DFT results

With BEEF-vdW, we obtain for MgZrPd2 [Fm-3m] a volume of 17.9 Å³ per atom.
Calculations on SrTl2Sb2 [R-3m, #166] with DFT-r2SCAN yield a volume of 36.0 Å³ per atom.
Calculations on L12 Ni3Sn [Pm-3m] (+1.5% biaxial strain in the (001) plane) with HSE12 yield a volume of 12.6 Å³ per atom. Measurements on unstrained Ni3Sn (Pm-3m) find a volume of 13.03 Å³/atom (diffraction).
Calculations on ZnSnO3 [Amm2, #38] with MACE-MPA-0 (machine-learned potential) yield a volume of 17.3 Å³ per atom.
Calculations on Hf3TiRh4Bi4 [P-43m, #215] with DFT-HSE06 yield a volume of 21.0 Å³ per atom.
With r²SCAN+SOC, we obtain for SrPd2Sn2 [C2/m, #12] a volume of 23.9 Å³ per atom.
With DFT-PBEsol, we obtain for BaSrTe2 [R-3m, #166] (uniaxial strain ∥ [11-20]: +1.5%) a volume of 39.1 Å³ per atom.
With r²SCAN+SOC, we obtain for Li2AuGe [F-43m] a volume of 14.6 Å³ per atom. When Li2AuGe (F-43m) is measured, the volume is 14.68 Å³/atom (diffraction).
Calculations on LiAgAl2Te4 [I-4, #82] with DFT-PBEsol yield a volume of 29.6 Å³ per atom.
With DFT-r2SCAN, we obtain for Al3P2As [Cm, #8] a volume of 21.3 Å³ per atom.
With GFN1-xTB (tight binding), we obtain for Ga2PAs [P3m1, #156] (+0.5% equibiaxial strain in (0001)) a volume of 23.4 Å³ per atom.
With TM, we obtain for La6Pb3O2 [I4/mmm, #139] a volume of 29.1 Å³ per atom.
With HSEsol, we obtain for Ti3N [Cmmm, #65] a volume of 13.2 Å³ per atom.
Calculations on Sr2AlTaO6 [I4/m, #87] with DFT-r2SCAN yield a volume of 11.8 Å³ per atom.
Calculations on 4H-Ge [P63/mmc] (started as P63/mmc) with DFT-PBEsol yield a volume of 22.8 Å³ per atom. In experiments on Ge (Fd-3m), the volume is 22.63 Å³/atom (298 K, diffraction).
With SevenNet-l3i5 (machine-learned potential), we obtain for CrP [Cmcm] a volume of 12.0 Å³ per atom. Measurements on CrP (Pnma) find a volume of 12.47 Å³/atom (diffraction).
Calculations on Cu2ZrP2 [P-3m1] (+1.5% uniaxial strain along [0001]) with DFT-r2SCAN yield a volume of 15.5 Å³ per atom.
With PBE0, we obtain for AgAlSe2 [P3m1, #156] (uniaxial strain ∥ [1-100]: +0.75%) a volume of 21.5 Å³ per atom. When unstrained AgAlSe2 (I-42d) is measured, the volume is 23.83 Å³/atom (diffraction).
With HISS, we obtain for Hg5S2SeTe2 [C2/m, #12] a volume of 24.8 Å³ per atom.
Calculations on Cu4SnPbTe6 [Cm, #8] with DFT-PBEsol yield a volume of 28.4 Å³ per atom.
With DFT-HSE06, we obtain for AlB2 [P6/mmm, #191] (uniaxial strain ∥ [11-20]: +1.2%) a volume of 8.5 Å³ per atom.
With HSE12s, we obtain for GaAl3PBi3 [Cm, #8] a volume of 28.5 Å³ per atom.
Calculations on NiAs-type PtSn [P63/mmc] (-0.8% biaxial strain in the (11-20) plane) with revTPSS yield a volume of 20.0 Å³ per atom. When unstrained PtSn (P63/mmc) is measured, the volume is 19.81 Å³/atom (diffraction).
With DFT-HSE06, we obtain for NaCl [P42/mnm] a volume of 31.3 Å³ per atom. When NaCl (Fm-3m) is measured, the volume is 21.99 Å³/atom (293 K, diffraction).
Calculations on SnSiSe3 [R-3] with DFT-r2SCAN (remark: doubtful: it relaxed to a cell whose proportions differ from the given one's by over 8%) yield a volume of 27.1 Å³ per atom.
With MS-PBEl, we obtain for vacancy-ordered double perovskite Cs2SnBr6 a volume of 42.2 Å³ per atom.
Calculations on 2H-MoTe2 [P63/mmc] (+2% uniaxial strain along [11-20]) with r²SCAN+rVV10 yield a volume of 26.1 Å³ per atom. As measured, unstrained MoTe2 (P63/mmc) has a volume of 24.96 Å³/atom (diffraction).
With DFT-r2SCAN, we obtain for La3Sb2Te [P-3m1, #164] a volume of 35.0 Å³ per atom.
Calculations on ZrZn2Ge [P4/mmm, #123] with DFT-PBEsol yield a volume of 16.1 Å³ per atom.
With r²SCAN+D3(BJ), we obtain for epsilon-InSe [P-6m2] a volume of 29.6 Å³ per atom.
With LDA+U, we obtain for SrZnBiH [P3m1, #156] a volume of 20.8 Å³ per atom.
Calculations on Li2ZnIn2Se4S [Cm, #8] with DFT-PBEsol yield a volume of 24.3 Å³ per atom.